DFT results

compound; symmetry; system; experimental value; functional; remark; result
Ba5P4; Cmce; La substituting for Ba (14-fold site), 1 in 20; -; r2SCAN; -; "cell parameter a 16.51 Å; cell parameter along the b axis 8.384 Å; cell length c 8.466 Å; average distance from the dopant site to its 14 nearest neighbors 3.659 Å; lattice volume change on a per-atom basis -1.052 %"
kyanite (Al2SiO5); P-1; -; a = 7.12, b = 7.848, c = 5.574 Å (single crystal, single-crystal X-ray diffraction, on the paper's own axes); HSE06; -; "cell parameter a 5.572 Å; cell parameter along the b axis 7.126 Å; cell length c 7.851 Å"
LiZrSe2; -; film with its surfaces parallel to the (11-20) planes, ≈11-Å-thick layer; -; PBEsol; -; "cell parameter a 6.370 Å; cell parameter along the b axis 6.613 Å; average distance from each atom to its closest neighbor 2.590 Å; thickness t measured between outermost atomic centres 9.602 Å"
Hf4GaC2Se; P-6m2; Pb substituting for Ga, 1 in 4; -; r2SCAN; -; "cell parameter a 3.365 Å; cell length c 13.26 Å; average distance from the dopant site to its 6 nearest neighbors 3.022 Å; lattice volume change on a per-atom basis 1.317 %"
MgZn2SSe2; No. 44; As_Se defect (next to 4 Zn), 1/10 substitution; -; r2SCAN; -; "cell parameter a 3.940 Å; cell parameter along the b axis 4.030 Å; cell length c 17.19 Å; average distance from the dopant site to its 4 nearest neighbors 2.433 Å; lattice volume change on a per-atom basis 0.027 %"
V3Ir2; No. 69; -; -; r2SCAN; -; "cell parameter a 4.140 Å; cell parameter along the b axis 4.146 Å; cell length c 15.93 Å; D_calc 13.05 g cm⁻³; average distance from each atom to its closest neighbor 2.536 Å; mean bond length at the Ir site for 4-fold coordination 2.533 Å"
molybdenum mononitride; No. 194; Zr_Mo defect (site 1 of 2), 1/36 substitution; -; r2SCAN; -; "cell parameter a 2.851 Å; cell length c 11.41 Å; average distance from the dopant site to its 6 nearest neighbors 2.255 Å; lattice volume change on a per-atom basis 0.548 %"
3R delafossite YCuO2; -; Ag_Cu defect, 1/7 substitution; -; r2SCAN; -; "cell parameter a 3.526 Å; cell length c 17.21 Å; average distance from the dopant site to its 2 nearest neighbors 2.042 Å; lattice volume change on a per-atom basis 0.865 %"
Mg3Ga; No. 221; -; -; r2SCAN; -; "cell parameter a 4.314 Å; D_calc 2.950 g cm⁻³; average distance from each atom to its closest neighbor 3.051 Å; shortest interatomic distance d_min 3.051 Å"
cubic magnesium silicide; -; Zr_Mg defect, doped with 2.5% zirconium; -; r2SCAN; -; "cell parameter a 6.340 Å; average distance from the dopant site to its 4 nearest neighbors 2.701 Å; lattice volume change on a per-atom basis 0.078 %"
PdAl; P213; Mg substituting for Pd, 12.5% Mg; -; r2SCAN; -; "cell parameter a 4.912 Å; average distance from the dopant site to its 13 nearest neighbors 2.834 Å; lattice volume change on a per-atom basis 2.956 %"
WSnS2Se2; No. 187; In_Sn defect, 1/4 substitution; -; r2SCAN+D3(BJ); -; "cell parameter a 3.425 Å; cell length c 12.70 Å; average distance from the dopant site to its 6 nearest neighbors 2.668 Å; lattice volume change on a per-atom basis -0.247 %"
BaCuAs; No. 194; -; a = 4.372 Å (X-ray diffraction); r2SCAN; -; "cell parameter a 4.337 Å; cell length c 9.249 Å"
In2GaAs3; No. 4; -; -; r2SCAN; -; "cell parameter a 4.199 Å; cell parameter along the b axis 6.914 Å; cell length c 11.15 Å"
Pt5Au; No. 123; -; -; r2SCAN; -; "cell parameter a 2.810 Å; cell length c 11.89 Å"
ordered Cd0.5Zn0.5S0.25Se0.75; No. 160; Br_Se defect (next to 4 Zn), 1/12 substitution; -; r2SCAN; -; "cell parameter a 4.133 Å; cell length c 41.09 Å; average distance from the dopant site to its 4 nearest neighbors 2.728 Å; lattice volume change on a per-atom basis 1.981 %"
YSc4AlN6; No. 8; Se_N defect (next to 1 Al, 3 Sc and 2 Y), 1/12 substitution; -; r2SCAN; -; "cell parameter a 17.01 Å; cell parameter along the b axis 3.331 Å; cell length c 5.610 Å; average distance from the dopant site to its 6 nearest neighbors 2.534 Å; lattice volume change on a per-atom basis 7.572 %"
Ni3InSnS2; No. 166; Ge_In defect, 1/4 substitution; -; r2SCAN; -; "cell parameter a 5.421 Å; cell length c 13.12 Å; average distance from the dopant site to its 6 nearest neighbors 2.552 Å; lattice volume change on a per-atom basis -0.737 %"
Ta2Pd; No. 69; -; -; r2SCAN; -; "cell parameter a 3.642 Å; cell parameter along the b axis 4.290 Å; cell length c 12.86 Å"
1T-niobium disulphide; No. 164; Sb_Nb defect, 1/9 substitution; -; r2SCAN+D3(BJ); -; "cell parameter a 3.428 Å; cell length c 5.838 Å; average distance from the dopant site to its 6 nearest neighbors 2.518 Å; lattice volume change on a per-atom basis 2.779 %"
Mn2CoSi; Pmmm; -; -; r2SCAN; doubtful; "cell parameter a 2.885 Å; cell parameter along the b axis 3.907 Å; cell length c 3.982 Å"
uranium monosilicide; No. 62; -; density 10.4 g/cm³ (orthorhombic, theoretical density); PBEsol; -; "cell parameter a 8.650 Å; cell parameter along the b axis 3.479 Å; cell length c 4.891 Å; D_calc 12.01 g cm⁻³; average distance from each atom to its closest neighbor 2.627 Å; shortest interatomic distance d_min 2.394 Å"
GeBi2Te4; No. 166; P_Te defect (3-fold site), 1/16 substitution; -; r2SCAN+rVV10; -; "cell parameter a 4.288 Å; cell length c 41.62 Å; average distance from the dopant site to its 3 nearest neighbors 2.720 Å; lattice volume change on a per-atom basis -2.982 %"
aluminum nitride; -; Ge_N defect, 1/24 substitution; -; r2SCAN; -; "cell parameter a 3.139 Å; cell length c 5.061 Å; average distance from the dopant site to its 4 nearest neighbors 2.269 Å; lattice volume change on a per-atom basis 3.806 %"